{"formula": "ScAlN2", "sg": "Pmmn", "case": "(010) surface, 6.5 Å film", "xc": "DFT (LDA)", "electron affinity (EA) [eV]": 3.17}
{"formula": "zinc blende ZnS (110) surface", "case": "slab thickness = 7.7 Å", "xc": "HSE06@PBE", "electron affinity (EA) [eV]": 3.41, "expt.": "electron affinity 3.8 eV ((110) face, photoemission ionisation energy minus band gap)"}